DFT results

* C<sub>2</sub>H<sub>6</sub>Cl<sub>5</sub>TaTe (No. 36): rVV10 volume per atom 17.3 Å³ per atom [experiment: volume = 17.25 Å³/atom (100 K, diffraction)]
* ordered Hf<sub>2</sub>Fe<sub>2</sub>CuRhAl<sub>0.5</sub>In<sub>1.5</sub> (No. 42), +0.5% biaxial strain in the (001) plane: CHGNet 0.3.0 (machine-learned potential) volume per atom 15.8 Å³ per atom
* VTaNb<sub>2</sub>Si<sub>4</sub>Sb<sub>4</sub> (No. 107): DFT-PBEsol volume per atom 17.5 Å³ per atom
* B<sub>3</sub>N<sub>2</sub>P (No. 42), at 1 GPa: r2SCAN+D3(BJ) volume per atom 11.2 Å³ per atom
* Mn3Si2Te6 (P-31c): DFT (r2SCAN) (remark: not the ground state) volume per atom 28.5 Å³ per atom
* Cd<sub>4</sub>Sb<sub>2</sub>Se (No. 139): DFT (r2SCAN) volume per atom 29.6 Å³ per atom
* Al<sub>2</sub>In<sub>4</sub>NAs<sub>5</sub> (No. 156), at 3 GPa: r2SCAN+D3(BJ) volume per atom 23.0 Å³ per atom
* scandium antimonide (ScSb) (No. 194), started as NiAs type: HISS volume per atom 25.8 Å³ per atom [experiment: ScSb (Fm-3m): volume = 24.87 Å³/atom (diffraction)]
* scandium(III) telluride (Sc<sub>2</sub>Te<sub>3</sub>) (No. 42): rev-vdW-DF2 volume per atom 30.0 Å³ per atom [experiment: Sc2Te3 (Fddd): volume = 29.41 Å³/atom (298 K, diffraction)]
* HfCrCN (No. 74): DFT (r2SCAN) volume per atom 10.8 Å³ per atom
* ordered Si<sub>0.5</sub>Sn<sub>0.5</sub> (No. 82), -1.6% biaxial strain in the (001) plane: SevenNet-l3i5 (machine-learned potential) volume per atom 27.0 Å³ per atom
* SnZnAg<sub>2</sub>S<sub>3</sub>Te (No. 8), Cm order with 100% unlike pairs: DFT (r2SCAN) volume per atom 24.8 Å³ per atom
* Mo (Im-3m), +2.4% uniaxial strain along [001]: DFT-PBEsol volume per atom 15.5 Å³ per atom [experiment: unstrained Mo (Im-3m): volume = 15.59 Å³/atom (diffraction)]
* Ga<sub>2</sub>B<sub>3</sub>N<sub>3</sub>P<sub>2</sub> (No. 119), at 9 GPa: SevenNet-l3i5 (machine-learned potential) volume per atom 9.4 Å³ per atom
* SnNS<sub>3</sub> (No. 148): r2SCAN+rVV10 volume per atom 20.2 Å³ per atom
* Pb4HgSe2Te3 (I4mm): PET-OMat-S (machine-learned potential) volume per atom 32.7 Å³ per atom